Computed values

Within TASK, half-Heusler TiIrAs (-1% biaxial strain in the (001) plane) is found to have a calculated smallest valence-to-conduction band gap at the same k-point of 1.544 eV.
Hf₃SnO₈ [I4̄2m] (+3.6% biaxial strain in the (001) plane) was studied in DD-RSH-CAM, where its calculated smallest valence-to-conduction band gap at the same k-point equals 6.019 eV.
aluminum niobate [P2/c] (+2% biaxial strain in the (100) plane, other dimensions held) was studied in evGW0@r2SCAN, where its calculated smallest valence-to-conduction band gap at the same k-point equals 5.246 eV.
Within MS1, YScIn2N4 [Pmm2] (-1% uniaxial strain along [001]) is found to have a calculated smallest valence-to-conduction band gap at the same k-point of 1.919 eV.
Experimentally, unstrained Rb2SnCl6 (Fm-3m) has an optical gap of 4.42 eV (powder, diffuse reflectance). vacancy-ordered double perovskite Rb2SnCl6 [Fm-3m] (+1% uniaxial strain along [001]) was studied in LDA, where its calculated smallest valence-to-conduction band gap at the same k-point equals 2.229 eV.
Sr₄CdPbP₂As₂ [Pm] was studied in SCAN, where its calculated smallest valence-to-conduction band gap at the same k-point equals 0.989 eV.
Y4Se5S [P-1] was studied in HSE06, where its calculated smallest valence-to-conduction band gap at the same k-point equals 2.237 eV.
Within rMS-RPBEl, InGa₂BP₄ [Pm] (on the lattice of InGa2BAs4) is found to have a calculated smallest valence-to-conduction band gap at the same k-point of 0.594 eV.
Experimentally, YPO4 (I41/amd) has an optical gap of 8.55 eV (powder, 7 K, exciton peak in VUV luminescence excitation spectrum). Within HSE06, xenotime YPO4 [I41/amd] is found to have a calculated smallest valence-to-conduction band gap at the same k-point of 8.034 eV.
In₄PAs₂Sb [P4̄m2] was studied in r²SCAN (remark: doubtful: the gap is so narrow that the bands may be crossed or inverted), where its calculated smallest valence-to-conduction band gap at the same k-point equals 0.067 eV.
Within HSE12s, Sn3S2Se4 [P-3m1] is found to have a calculated smallest valence-to-conduction band gap at the same k-point of 1.627 eV.
Within HSE12, Hg₃Cd₃SeTe₅ [P3m1] is found to have a calculated smallest valence-to-conduction band gap at the same k-point of 0.435 eV.